Simulation summary

At the PBE level, PbSi₂Ge₃ [P3m1] (+0.75% biaxial strain in the (0001) plane) shows an εzz (z normal to the (0001) plane) of -0.429 %. According to PBEsol, the cesium thallium fluoride CsTlF₂ [P4/mmm] (on the lattice of CsKF2) has a lowest ω_opt(Γ) (< 0 if imaginary) of -136.8 cm^-1, a mean electronic dielectric constant ε∞ of 3.307, an isotropically averaged refractive index n(λ → ∞) of 1.818 and a birefringence Δn (ne − no) of -0.005. At the PET-OMat-S (machine-learned potential) level, cuprite Cu₂O (-1.5% biaxial strain in the (001) plane) (remark: without LO-TO splitting) shows a highest phonon wavenumber at q = 0 (without LO–TO splitting) of 633 cm^-1. Experiment gives unstrained Cu2O (cuprite, Pn-3m) a highest zone-centre phonon of 605 cm⁻¹ (single crystal, infrared reflectance with Kramers-Kronig transformation). According to vdW-DF-cx, Ta2Nb4AsP5 [Imm2] (-1.5% biaxial strain in the (001) plane) has a calculated band gap of 0.00 eV. At the HSE06@PBE level, Ga₂AlSbAs₂ [Imm2] shows a calculated band gap of 0.91 eV. According to PET-MAD-S 1.6+D3(BJ) (machine-learned potential), NaSbBr₂Cl₂ [Pm] (+1% biaxial strain in the (100) plane) has an energy difference ΔE with respect to the unstrained lattice of 0.673 meV atom⁻¹ and an average in-plane normal stress (+ tensile, − compressive) of 0.351 GPa. At the PBEsol level, the lutetium gallium nitride Lu₃GaN₄ [Pm-3m] shows an average volume per atom of 12.4 A^3/atom. According to SevenNet-0 (machine-learned potential), the strontium hafnium tin oxide Sr₂HfSnO₆ [I4/m] (-1.5% biaxial strain in the (001) plane, other dimensions held) has an energy difference ΔE with respect to the unstrained lattice of 6.268 meV atom⁻¹ and an average in-plane normal stress (+ tensile, − compressive) of -4.995 GPa. At the MACE-MPA-0 (machine-learned potential) level, intermetallic Ca₃Au₈ [Im-3m] shows an average volume per atom of 23.3 A^3/atom. At the GW (G0W0 from PBEsol) level, Si₂N₂O [Cmc2₁] (+2.4% biaxial strain in the (001) plane, other dimensions held) shows a calculated minimum direct band gap of 6.673 eV. At the PBEsol level, the sodium tantalum sulfide NaTaS₃ [R3c] shows a hole effective mass (harmonic mean over directions) of 0.799 m₀. At the PBEsol level, TiSiC₂ [P3m1] (remark: doubtful) shows an average electron effective mass of 0.26 m₀.